Task: estimate the RPBE result for AgCuCl₂ [P3m1, #156].
Answer: average volume per atom 26 Å^3/atom

Q: What does GGA-PBE give for In₂GaAl₅N₈ [P3m1, #156] (+0.8% biaxial strain in the (0001) plane)?
A: The average volume per atom is 12 Å^3/atom.

Task: estimate the PET-MAD-S 1.6 (machine-learned potential) result for Ba2LaTaO6 [C2/m] (+2% biaxial strain in the (001) plane, other dimensions held).
Answer: energy relative to the unstrained structure 10.35 meV atom⁻¹ and mean in-plane normal stress in the tension-positive convention 4.928 GPa

Task: estimate the MS2 result for Bi₂O₂Se (bismuth oxyselenide) [I4/mmm, #139].
Answer: theoretical lowest direct bandgap 1.574 eV

Q: What does MACE-MPA-0 (machine-learned potential) give for Pb₂CGe [P3m1, #156] (remark: without LO-TO splitting)?
A: The highest phonon wavenumber at q = 0 (without LO–TO splitting) is 437 cm-1.

Task: estimate the MACE-MPA-0 (machine-learned potential) result for CdMn5Te6 [C2/m] (remark: doubtful: it relaxed to a cell whose proportions differ from the given one's by over 8%).
Answer: ΔEf -0.2 eV atom⁻¹

Q: What does GGA-PBE give for RbKHo2S4 [C2/m]?
A: The average volume per atom is 27 Å^3/atom.

Q: What does SevenNet-0 (machine-learned potential) give for In₃GaAs₄ [P-43m, #215]?
A: The average volume per atom is 28 Å^3/atom.

Q: What does PBE+D3(BJ) give for TlGaS2 [P-6m2]?
A: The ρ is 5.722 g/cc, the ⟨dNN⟩ is 2.484 Å, the unit-cell parameter a is 3.779 Å, the unit-cell parameter c is 15.87 Å and the ⟨d⟩ from the Tl site to its 4 NNs is 2.637 Å.
Measurements on TlGaS2 (C2/c) find a density of 5.72 g/cm³ (single crystal, 293 K).

Q: What does r2SCAN meta-GGA give for ZrGeSiO₆ [P2, #3] (on the lattice of TiGeSiO6)?
A: The theoretical energy band gap is 5.3 eV.

Task: estimate the GGA-PBE result for W₃CrN₄ [P3m1, #156].
Answer: ρ 11.79 g/cc, ⟨dNN⟩ 1.946 Å, unit-cell parameter a 2.969 Å, unit-cell parameter c 12.16 Å and ⟨d⟩ from the Cr site to its 4 NNs 1.858 Å

Task: estimate the B3LYP result for H2NiO2 [P-3m1] (at 2 GPa).
Answer: maximum site-projected spin moment 1.684 Bohr magnetons
Experimentally, H2NiO2 (beta, brucite type, P-3m1) at ambient pressure has an ordered moment of 2 μB (powder, for Ni, neutron diffraction).

Q: What does r2SCAN meta-GGA give for AlB₅P₆ [P-6m2, #187] (remark: doubtful: so small a gap may close between the k-points)?
A: The theoretical energy band gap is 0.1 eV.

Task: estimate the PET-OMAD-S (machine-learned potential) result for Na₄MgAg [I422, #97].
Answer: arithmetic mean of the Voigt and Reuss shear moduli 5.47 GPa, aggregate Young's modulus Y (VRH) 14.59 GPa, elastic tensor component C11 17.04 GPa, elastic tensor component C12 13.91 GPa, elastic tensor component C13 9.43 GPa and elastic tensor component C33 36.15 GPa

Task: estimate the GGA-PBE result for CoCu₂Al₂ [R3m, #160] (-1% biaxial strain in the (0001) plane).
Answer: theoretical energy band gap 0.0 eV

Task: estimate the r2SCAN meta-GGA result for Hf2TiMoSi4 [Pm] (-2% biaxial strain in the (001) plane).
Answer: average volume per atom 15 Å^3/atom

Task: estimate the revTPSS result for InGaAl₂Sb₄ [P1, #1] (P1 order with 50% unlike pairs) (remark: doubtful: it includes the strain energy of another functional's geometry).
Answer: ΔEf -0.1 eV atom⁻¹

Task: estimate the MACE-MPA-0+D3(BJ) (machine-learned potential) result for ScTaO₄ (scandium orthotantalate) [Cmc2₁, #36] (at 3 GPa).
Answer: average volume per atom 12 Å^3/atom

Q: What does BLYP give for HfGeO₄ (hafnium germanate) [Cmmm, #65] (remark: without LO-TO splitting)?
A: The highest phonon wavenumber at q = 0 (without LO–TO splitting) is 757 cm-1.

Q: What does GFN1-xTB (tight binding) give for diamond-cubic germanium?
A: The B0 is 70 GPa.
As measured, it has a bulk modulus of 75 GPa (4-coordinated).

Q: What does r2SCAN meta-GGA give for Li3ScF2Cl4 [I4/mmm]?
A: The average volume per atom is 25 Å^3/atom.

Task: estimate the mBJ result for Mo₄S₅Se₃ [Cm, #8] (-3.6% biaxial strain in the (100) plane) (remark: doubtful).
Answer: CBM effective mass 0.49 m₀

Task: estimate the r2SCAN meta-GGA result for Ag2PbGeSe4 [Ama2].
Answer: ΔEf -0.4 eV atom⁻¹

Q: What does PET-OMAD-S (machine-learned potential) give for RuRh [C2, #5] (+0.5% biaxial strain in the (010) plane)?
A: The energy relative to the unstrained structure is 1.271 meV atom⁻¹ and the mean in-plane normal stress in the tension-positive convention is 3.026 GPa.

Task: estimate the GGA-PBE result for V₆GaSn₄ [R-3m, #166].
Answer: net magnetization 0.0 μB per atom

Q: What does PBE+D3(BJ) give for TiMoS₄ [P-6m2, #187]?
A: The B0 is 55 GPa.

Q: What does GGA-PBE give for Mg₂SnSe₂Te [P3m1, #156] (at 1.5 GPa)?
A: The unit-cell parameter a is 4.079 Å, the unit-cell parameter c is 10.17 Å, the ρ is 5.132 g/cc and the ⟨dNN⟩ is 2.833 Å.

Task: estimate the revPBE+D3 result for B1 caesium chloride (+2% uniaxial strain along [110], other dimensions held).
Answer: energy relative to the unstrained structure 1.393 meV atom⁻¹ and stress along the uniaxial loading direction (positive for tension) 0.461 GPa

Q: What does rVV10 give for CrMo3O12 [Pm]?
A: The theoretical lowest direct bandgap is 1.379 eV.

Task: estimate the PBE+D3(BJ) result for In3GaSe2S2 [R3m] (-1.5% biaxial strain in the (0001) plane, other dimensions held).
Answer: mh* (harmonic average over directions) 0.261 m₀

Q: What does PBE+D4 give for CdHgSTe [Pmm2, #25] (+1% biaxial strain in the (001) plane)?
A: The energy relative to the unstrained structure is 0.680 meV atom⁻¹ and the mean in-plane normal stress in the tension-positive convention is 0.358 GPa.

Task: estimate the DFT-LDA result for K2HgF4 [I4/mmm].
Answer: lowest optical phonon frequency at Γ (imaginary shown as negative) -87.13 cm-1